1. MgPt2Si2 [C2/m]: HSE12 theoretical band gap 0.0 eV
2. RbTlIn2Cl4 (rubidium thallium indium chloride) [#10], +3.6% biaxial strain parallel to (010), zero out-of-plane strain: PBEsol softest optical mode frequency at q = 0 (negative if unstable) -55.10 cm⁻¹, average high-frequency dielectric constant 3.984, zero-frequency electronic refractive index (directional average) 1.996
3. Y-Ni-Zn compound Y2NiZn [#225]: BLYP enthalpy of formation -0.4 eV atom⁻¹
4. TiNb2Ir9 [P-3m1]: PET-OMAD-S (machine-learned potential) polycrystalline transverse sound velocity 3.162 km s⁻¹, θD^el 428.5 K
5. Rb2InBiI6 (rubidium indium bismuth iodide) [#146], under 4 GPa: PET-OMAD-S (machine-learned potential) (remark: without LO-TO splitting) highest optical phonon frequency at Γ 135 cm⁻¹
6. CSiGe2 [Pmm2]: LDA density of states within about 0.2 eV of the Fermi energy 0.220 states/eV per atom, mean carrier speed at the Fermi energy 9.255 10⁵ m/s
7. YInCO [#186]: MS-B86bl electron effective mass m* 0.27 m₀
8. V2BC [#38]: MACE-MPA-0 (machine-learned potential) softest optical mode frequency at q = 0 (negative if unstable) 179.4 cm⁻¹
9. In5GaS8 (indium gallium sulfide) [#82]: HSE06 incompressibility 43 GPa
10. Sr2SeTe [#166]: PET-OMAD-S (machine-learned potential) C44 32.01 GPa, Hill-averaged Poisson ratio 0.226, polycrystalline longitudinal sound velocity 3.701 km s⁻¹, polycrystalline transverse sound velocity 2.203 km s⁻¹, θD^el 226.9 K
11. SrIn2P2 (strontium indium phosphide) [#166]: r²SCAN (remark: without LO-TO splitting) highest optical phonon frequency at Γ 279 cm⁻¹
12. lithium zinc phosphide [#186]: PBEsol enthalpy of formation -0.5 eV atom⁻¹
13. Sr2CoZnO2Se2 [#156], uniaxial ε_[11-20] = -1.5%, ε⊥ = 0: v2-sregTM (remark: not the ground state) maximum spin magnetic moment on a single atom 2.435 μ_B
14. Pd-Ag-Zn-In compound PdAgZnIn [#216]: HSE06 (remark: without LO-TO splitting) highest optical phonon frequency at Γ 153 cm⁻¹
15. Zr-Mn-Co-Cu compound ZrMnCo3Cu [#160]: AM05 (remark: doubtful: it includes the strain energy of another functional's geometry) energy relative to the composition-weighted average of ZrCo4Cu and ZrMn4Cu in their F-43m forms -15.49 meV/atom
16. 3R-NbS2 [R3m]: HSE06+D3(BJ) theoretical band gap 0.0 eV; vs measured: NbS2 (2H, P63/mmc): band gap 0 eV (a metal, no gap)
17. V2Nb2CN3 [#99]: r²SCAN enthalpy of formation -1.0 eV atom⁻¹
18. Mg5Ag [R32], on the lattice of Mg5In: HISS theoretical band gap 0.0 eV
19. L12-ordered CoPt3, under +3.6% shear between [110] and [001]: GAM (remark: without LO-TO splitting) highest optical phonon frequency at Γ 208 cm⁻¹
20. Zr-Mo-Cu compound Zr2MoCu [#123], constrained to the Zr2MoAu lattice: PBEsol density of states within about 0.2 eV of the Fermi energy 0.958 states/eV per atom, mean carrier speed at the Fermi energy 3.500 10⁵ m/s
21. Al6As5Sb [#25]: PET-OMat-S+D3(BJ) (machine-learned potential) incompressibility 69 GPa
22. cobalt distannide [#140], -1.2% axial strain in the [100] direction: PBEsol+DMFT largest persistent d-electron local moment in the paramagnet 0.177 μ_B, largest equal-time local magnetic moment of any d shell 1.388 μ_B, quasiparticle mass enhancement factor m*/mb 1.351
23. AlIn3P3Sb [#6], +2.4% axial strain in the [100] direction: PBEsol elastic strain energy 2.647 meV/atom, σ (uniaxial, tension positive) 1.385 GPa
24. 10H-ZnS [P63mc], -2.4% biaxial strain in the (0001) plane: r2SCAN+D3(BJ)-ATM static k value 8; vs measured: unstrained ZnS (F-43m): static permittivity 8.9 (300 K, oscillator fit to infrared reflectivity)
25. AuAlS2 (gold aluminum sulfide) [#15]: rev-vdW-DF2 theoretical band gap 0.8 eV
26. Ca2La4Mn2ON [#139]: PBEsol+SOC theoretical band gap 0.0 eV
27. magnesium selenide [#160], +1% axial strain in the [1-100] direction: HSE06 theoretical band gap 3.6 eV; vs measured: unstrained MgSe (zinc blende, F-43m): band gap 4.05 eV (300 K)
28. R-niobium(V) oxide [#12], +1% axial strain in the [010] direction: PBEsol softest optical mode frequency at q = 0 (negative if unstable) 119.8 cm⁻¹, average high-frequency dielectric constant 5.263, zero-frequency electronic refractive index (directional average) 2.294; vs measured: unstrained Nb2O5 (B, C2/c): refractive index 2.64 (at 632.8 nm)
29. Hf-Ti-Cu compound HfTi2Cu3 [#164]: PBEsol incompressibility 140 GPa
30. SiGe [#166], +3% (11-20) biaxial strain: PET-OMat-S (machine-learned potential) (remark: without LO-TO splitting) highest optical phonon frequency at Γ 460 cm⁻¹; vs measured: Si0.5Ge0.5 (diamond-type random alloy, Fd-3m): highest zone-centre phonon 490 cm⁻¹ (film, 300 K, Raman scattering)
31. Hf-Zr-Hg compound HfZr3Hg2 [#99]: PBEsol incompressibility 110 GPa
32. Al2Se5 (aluminum selenide) [#12], -2% axial strain in the [010] direction: LDA volume per atom 23 Å^3/atom